monoclinic RhHf<sub>5</sub> (C2/m); optPBE-vdW (remark: doubtful: it includes the strain energy of another functional's geometry); formation energy -0.26 eV per atom
trigonal Al<sub>2</sub>Ca<sub>2</sub>Se<sub>5</sub> (P-3m1); r²SCAN+D3(BJ); electron effective mass 0.22 electron masses
monoclinic SnPb<sub>3</sub>Te<sub>4</sub> (C2/m), biaxial ε<sub>∥</sub> = +0.5%, (001) plane; r2SCAN meta-GGA; lattice constant a 15.31 Å; lattice constant b 4.615 Å; lattice constant c 7.928 Å; density 7.527 g/cm³; mean distance to the nearest neighbour 3.227 Å; shortest distance from Te to its first shell of neighbours 3.207 Å
monoclinic Ni<sub>4</sub>PtPd<sub>2</sub>Fe (Pm); DFT (PBEsol) (remark: doubtful: it relaxed to a cell whose proportions differ from the given one's by over 8%); magnetic moment 0.82 μB per atom
Pt6In (R-3); PET-OMat-S (machine-learned potential); formation energy -0.06 eV per atom
chalcopyrite AGS, biaxial ε<sub>∥</sub> = -0.8%, (100) plane; HSE06 hybrid DFT; volume 21.6 Å³ per atom; vs expt.: unstrained AgGaS2 (I-42d): volume 21.30 Å³/atom (diffraction)
WS3 (Pm-3m); DFT-LDA; volume 24.5 Å³ per atom
tetragonal In<sub>2</sub>S<sub>2</sub>Se (I4<sub>1</sub>md); DFT (PBEsol); volume 30.4 Å³ per atom